Al$_{3}$Ag$_{4}$MgCa$_{2}$ [No. 115] was studied in r²SCAN, where its reflectance at 450 nm equals 67 %, its reflectance at 550 nm equals 78 %, its reflectance at 633 nm equals 78 % and its reflectance at 650 nm equals 78 %. Within r²SCAN, NiPrGe$_{3}$ [No. 65] is found to have a worst-axis ρ$_{0λ}$ of 54.7 ×10⁻¹⁶ Ω m². Within r2SCAN+rVV10, In$_{2}$Te$_{3}$ (indium(III) telluride) [No. 12] is found to have a computed bandgap energy of 0.00 eV. When In2Te3 (sphalerite, high-temperature, F-43m) is measured, the band gap is 1.0 eV (298 K, approximate). V$_{4}$Co$_{3}$CaO$_{12}$ [No. 1] was studied in HSE, where its computed bandgap energy equals 2.21 eV. Within GW (G₀W₀@r2SCAN), ordered W$_{0.5}$Mo$_{0.5}$S$_{2}$ [No. 187] is found to have a computed direct gap E$_{g}$^dir of 1.98 eV, a QP renormalization factor Z$_{VBM}$ of 0.76, a quasiparticle renormalization factor Z at the CBM of 0.74, a computed E$_{gap}$ with SO coupling of 1.37 eV and a computed direct band gap with SOC of 1.76 eV. Experimentally, W0.5Mo0.5S2 (alloy, P63/mmc) has a smallest direct gap of 1.85 eV (photoluminescence) and a band gap of 1.4 eV (photoluminescence at ambient conditions). ZnRu$_{2}$N$_{6}$H$_{18}$Br$_{7}$ [No. 11] was studied in r2SCAN+rVV10, where its net spin moment equals 0.03 μB per atom. TlK$_{3}$Cs$_{2}$Br$_{6}$ [No. 12] was studied in r2SCAN+rVV10, where its effective mass of electrons equals 0.89 m₀. Pd$_{3}$MnLa$_{2}$P$_{4}$ [No. 115] was studied in r²SCAN, where its modulus of the manganese nuclear quadrupole coupling e²Qq/h equals 5.32 MHz and its highest nuclear quadrupole resonance frequency of manganese equals 1.59 MHz. Within r²SCAN, GaPtMo$_{3}$N [No. 198] is found to have a V$_{zz}$(Mo) of 7.28 ×10²¹ V/m², a Mo quadrupolar asymmetry parameter η$_{Q}$ of 0.57, a modulus of the molybdenum nuclear quadrupole coupling e²Qq/h of 3.88 MHz, a highest nuclear quadrupole resonance frequency of molybdenum of 1.10 MHz, a V$_{zz}$(Ga) of -1.22 ×10²¹ V/m² and a Ga quadrupolar asymmetry parameter η$_{Q}$ of 0.00. Ru$_{2}$CaSrO$_{8}$ [No. 164] was studied in r²SCAN, where its hydrostatic pressure coefficient of the energy gap equals -11.2 meV/GPa, its computed ∂E$_{g}$/∂(ln V) equals 0.62 eV, its computed volume deformation potential of the minimum direct band gap equals 0.77 eV, its volume dependence of the magnetic moment, ∂ln m/∂ln V equals 0.06 and its bulk modulus (K) equals 55.1 GPa. AlZnCoTi [No. 216] was studied in r²SCAN, where its elastic modulus c$_{11}$ equals 184 GPa, its elastic modulus c$_{12}$ equals 117 GPa and its elastic modulus c$_{44}$ equals 110 GPa. Within r²SCAN, FeCrB [No. 46] is found to have an interband part of Im ε(ω) at a photon energy of 3 eV of 18 and an interband part of Im ε(ω) at a photon energy of 5 eV of 13. Mg2IrCu [P4/mmm] was studied in r²SCAN, where its hyperbolic bandwidth equals 0.00 eV and its interband ε$_{2}$ averaged over 800–2500 nm equals 23. Within r²SCAN, In$_{2}$Zn$_{4}$Ba$_{3}$ [No. 12] is found to have a formation energy of -0.33 eV per atom. Within r²SCAN, Ni$_{2}$CoNb [No. 123] is found to have an average Bader charge of Nb of 1.24 e, an average Bader charge of Co of -0.40 e and an average Bader charge of Ni of -0.42 e. Within r2SCAN+U shifted to the HSE06 gap, NiZnAg$_{2}$F$_{6}$ [No. 2] is found to have a zero-frequency electronic refractive index of 1.65, an ε$_{∞}$ of 2.72, a n at 589 nm of 1.67, a long-wavelength Δn of 0.001, a 589 nm birefringence of 0.001 and an Abbe number V$_{d}$ of 53. C$_{4}$HBr$_{2}$NO$_{2}$ [No. 14] was studied in r2SCAN+rVV10, where its V$_{zz}$(H) equals 3.00 ×10²¹ V/m², its H quadrupolar asymmetry parameter η$_{Q}$ equals 0.16, its modulus of the hydrogen nuclear quadrupole coupling e²Qq/h equals 0.208 MHz, its highest nuclear quadrupole resonance frequency of hydrogen equals 0.164 MHz, its V$_{zz}$(N) equals -6.75 ×10²¹ V/m² and its N quadrupolar asymmetry parameter η$_{Q}$ equals 0.22. VTaF$_{6}$ [No. 166] was studied in r2SCAN+U, where its V$_{zz}$(Ta) equals -14.7 ×10²¹ V/m², its Ta quadrupolar asymmetry parameter η$_{Q}$ equals 0.00, its modulus of the tantalum nuclear quadrupole coupling e²Qq/h equals 1126 MHz, its highest nuclear quadrupole resonance frequency of tantalum equals 241 MHz, its V$_{zz}$(V) equals 0.069 ×10²¹ V/m² and its V quadrupolar asymmetry parameter η$_{Q}$ equals 0.00. Pt$_{4}$Pd$_{3}$Fe$_{2}$ [No. 12] was studied in r²SCAN, where its mean Bader atomic volume of iron equals 10.0 Å^3, its mean Bader atomic volume of palladium equals 14.5 Å^3 and its mean Bader atomic volume of platinum equals 17.0 Å^3. Within r2SCAN+rVV10, C$_{11}$H$_{9}$N$_{5}$O [No. 4] is found to have a C 2p orbital occupancy per atom of 2.6, an occupied C 2p band center relative to the valence band maximum of -5.33 eV, a H 1s orbital occupancy per atom of 0.7, an occupied H 1s band center relative to the valence band maximum of -6.27 eV, an O 2p orbital occupancy per atom of 4.7 and an occupied O 2p band center relative to the valence band maximum of -3.21 eV. Ag$_{2}$BaS$_{2}$ [No. 62] was studied in r2SCAN shifted to the HSE06 gap, where its computed absorption threshold measured from the band-gap energy equals 0.08 eV, its photon energy at which the direct absorption coefficient reaches 10 μm⁻¹ equals 2.55 eV, its direct-transition absorption coefficient α(589 nm) equals 5.9 per μm and its ideal PCE at 0.5 μm absorber thickness (direct transitions only) equals 29.4 %. Within r²SCAN, Sr2MgAg4Sn3 [P-4m2] is found to have a mean Bader atomic volume of strontium of 20.9 Å^3, a mean Bader atomic volume of magnesium of 8.7 Å^3, a mean Bader atomic volume of silver of 27.6 Å^3 and a mean Bader atomic volume of tin of 30.1 Å^3. Within r²SCAN, BaNiIn6 [P4/mmm] is found to have a Re(ε) at 633 nm of 2.5 and an imaginary permittivity ε″ at 633 nm of 27. Within r²SCAN, Sn$_{2}$FeLa$_{6}$ [No. 189] is found to have a lanthanum 5d density of states at the Fermi energy per eV per lanthanum atom of 0.62, a lanthanum 4f density of states at the Fermi energy per eV per lanthanum atom of 0.072, an iron 3d density of states at the Fermi energy per eV per iron atom of 0.45, a tin 5s density of states at the Fermi energy per eV per tin atom of 0.008 and a tin 5p density of states at the Fermi energy per eV per tin atom of 0.14.